[DFT-PBEsol] KHgBr3 (Pm-3m): lowest zone-center optical phonon frequency (negative if imaginary) = -38.30 cm^-1
[DFT-HSE06] tetrabasic lead sulfate (Pb5SO8), +2% (001) biaxial strain, out-of-plane dimension fixed: theoretical direct band gap = 3.429 eV
[DFT-r2SCAN] BaGaBO4 (Pnma), at the lattice parameters of PbGaBO4: average nearest-neighbor distance = 1.666 angstrom, mean distance d_avg of the 4 nearest atoms from the Ba site = 2.609 angstrom
[vdW-DF] C12H8AgN5O3 (C2) (remark: doubtful: it includes the strain energy of another functional's geometry): ΔH_f = 0.00 eV atom⁻¹
[evGW0@r2SCAN] HfZr2TiO8 (I4/mmm): theoretical direct band gap = 3.536 eV, median optical excitation energy = 9.537 eV
[B3LYP] ScSiGeTaO8 (I-4m2): theoretical direct band gap = 6.068 eV
[DFT-r2SCAN] C2I4O2Pt2 (C2/c), -2.25% (001) biaxial strain (remark: doubtful): hole effective mass (harmonic mean over directions) = 2.311 m_e
[DFT-PBEsol] Co2Ge (Pnma): maximum first-shell bond length around germanium = 2.631 angstrom
[MACE-MPA-0 (machine-learned potential)] YBi (Pm-3m): ΔH_f = -0.64 eV atom⁻¹; vs observed: YBi (NaCl type, Fm-3m): formation enthalpy -44 kcal/mol, or -0.954 eV/atom
[MACE-MPA-0 (machine-learned potential)] TiCo2P2 (I4/mmm): lowest zone-center optical phonon frequency (negative if imaginary) = 87.37 cm^-1
[PET-OMat-S+D3(BJ) (machine-learned potential)] alpha-As2Te3 (C2/m), -2.4% biaxial strain in the (100) plane: cell volume per atom = 26.9 Å³/atom; vs observed: unstrained As2Te3 (C2/m): volume 28.45 Å³/atom (diffraction)
[AM05] V3Nb3Ge2Si (P-62m), spins ferromagnetic: net magnetization = 0.32 μB per atom
[PET-MAD-S 1.6 (machine-learned potential)] ZrTiGeSi3 (C2), +2.4% uniaxial strain along [001]: E_strain = 6.589 meV per atom, uniaxial stress (+ tensile, − compressive) = 5.480 GPa
[HISS] Ca4Ni4Pb (C2/m): cell volume per atom = 21.8 Å³/atom
[rev-vdW-DF2] Sr10N4SeS3 (P1): theoretical direct band gap = 0.854 eV
[DFT-r2SCAN] MnPdP (P-62m) (remark: not the ground state): N(E) within ~0.2 eV of E_F = 0.321 states/eV per atom, spin polarization near E_F = 44.75 %, polycrystalline shear modulus in the Voigt-Reuss-Hill approximation = 38.60 GPa, Hill Young's modulus E_H = 104.7 GPa, elastic stiffness constant C11 = 193.2 GPa, elastic stiffness constant C12 = 106.2 GPa
[SOGGA] ordered Sr0.5Ca2.5IrO6 (P1) (remark: doubtful: it includes the strain energy of another functional's geometry): ΔH_f = -2.13 eV atom⁻¹
[DFT-PBEsol] Mn2Zn3Al3 (Pmmm): ΔH_f = -0.14 eV atom⁻¹
[DD-RSH-CAM] SrPtCl6 (R-3m), at the lattice parameters of SrPtBr6: theoretical E_g = 5.04 eV
[DFT-r2SCAN] Cu3AgIn5 (I-4m2), [001], [100] shear strain component = +1.5%: average nearest-neighbor distance = 2.670 angstrom, smallest first-neighbour distance of silver = 2.678 angstrom, maximum first-shell bond length around silver = 3.154 angstrom
[PBEsol+SOC] FeCo4Ga3 (P4/mmm): N(E) within ~0.2 eV of E_F = 0.534 states/eV per atom, maximum local spin moment = 2.764 μ_B, largest magnitude of the atomic orbital moment μ_L = 0.051 μ_B
[AM05] Cs2HgS2 (C2/m): hole effective mass (harmonic mean over directions) = 1.036 m_e
[DFT-r2SCAN] Cu3VSe2Te2 (R3m): hole effective mass (harmonic mean over directions) = 0.511 m_e, energy relative to the Cmm2 ordering = 4.369 meV per atom
[r2SCAN+D3(BJ)] AlGaS2Se (Cmc21): hole effective mass (harmonic mean over directions) = 0.827 m_e
[DFT-r2SCAN] hcp Cu: bulk modulus B = 161 GPa; vs observed: Cu (Fm-3m): bulk modulus 140 GPa (cold-drawn)
[DFT-r2SCAN] Ru3Mo3Ni2 (P4mm), at the lattice parameters of W3Mo3Ni2: bulk modulus B = 195 GPa
[DFT-PBEsol] Cd3PbS3Se (P4/mmm) (remark: doubtful: two programs disagree under PBEsol): refractive index at a wavelength of 589 nm = 4.219, extinction coefficient at 589 nm = 1.243
[DFT-HSE06] KTlI2 (R-3m), pressurized to 8 GPa: theoretical direct band gap = 3.663 eV, hole effective mass (harmonic mean over directions) = 0.513 m_e
[PBEsol+DMFT] Co2PtPd8 (C2/m), at the lattice parameters of Co2PtNi8: largest paramagnetic-state d-shell local moment at long times = 1.299 μ_B, highest instantaneous on-site magnetic moment of the d electrons = 1.758 μ_B, quasiparticle mass enhancement factor m*/m_b = 2.189
[MACE-MPA-0+D3(BJ) (machine-learned potential)] MgSnAs2O8 (C2/m): lowest zone-center optical phonon frequency (negative if imaginary) = 127.5 cm^-1
[DFT-r2SCAN] Zn2P2O7 (P21/c): ρ = 4.258 g/cm³, average nearest-neighbor distance = 1.604 angstrom, a = 4.531 angstrom, cell length b = 9.753 angstrom, lattice parameter c = 5.441 angstrom, conventional-cell β = 98.77 degrees; vs observed: Zn2P2O7 (α, C2/c): density 4.1 g/cm³ (directly measured density)
[DFT-PBEsol] CaFePtSi2 (I-4m2): cell volume per atom = 15.8 Å³/atom